Computed values

TiAl (P6̄m2) | GGA-PBEsol | formation energy -0.26 eV per atom; vs lab value: TiAl (P4/mmm): formation enthalpy -75 kJ/mol (298 K)
YGa₂ (P6/mmm) | PBE+rVV10L | atomic volume 20.8 Å3/atom; vs lab value: volume 21.10 Å³/atom (diffraction)
C (Fd3̄m) | HSE06@PBE | theoretical bandgap energy 5.27 eV; vs lab value: band gap 5.5 eV (diamond, 300 K)
rock-salt BaS (Fm3̄m) | B3PW91 | theoretical bandgap energy 3.64 eV; vs lab value: optical gap 3.88 eV (at an unstated temperature)